First-principles data

Be2ZnSSe2 in Cmc21, no. 36 was studied in r²SCAN (remark: without LO-TO splitting), where its highest phonon wavenumber at q = 0 (without LO–TO splitting) equals 532 cm-1. Within GGA-PBEsol, HfNi2Si2 in I4/mmm, no. 139 (-1% uniaxial deformation along [001]) is found to have a phonon-limited basal-plane resistivity at 300 K of 15.21 uOhm cm, a ρ_ph(300 K) along c of 8.566 uOhm cm, an electron-phonon interaction constant lambda of 0.299 and an electron mean free path λ (300 K) of 8.653 nm. Within HSE12, Mg2PbSiSb4 in I-4 (+1.6% biaxial strain in the (001) plane) is found to have a volume per atom of 33 Å³/atom. CoGa2Se4 in I-42m, no. 121 ((001) biaxial strain, ε = +0.75%) was studied in LDA, where its net magnetization equals 0.0 μB per atom. Within SevenNet-l3i5 (machine-learned potential), CsNa2CuO2 in I4/mmm, no. 139 (remark: without LO-TO splitting) is found to have a highest phonon wavenumber at q = 0 (without LO–TO splitting) of 589 cm-1. Within r²SCAN, YInNb2O8 in P2 is found to have a D_calc of 5.780 g/cm³, an avg. NN distance r_NN of 1.959 Å, an a of 5.013 Å, a lattice constant b of 5.719 Å, a cell length c of 5.192 Å and a conventional unit-cell parameter β of 92.76 °. hcp Fe in P63/mmc (-1.5% biaxial strain in the (11-20) plane) was studied in r2SCAN+rVV10, where its volume per atom equals 10 Å³/atom. Measurements on unstrained Fe (Im-3m) find a volume of 11.78 Å³/atom (298 K, diffraction). Within SevenNet-l3i5+D3(BJ) (machine-learned potential), alpha-MgCl2 (+1.8% shear, axes [1-100] and [11-20]) is found to have an energy difference ΔE with respect to the unstrained lattice of 0.608 meV atom⁻¹ and a shear stress component of 0.493 GPa.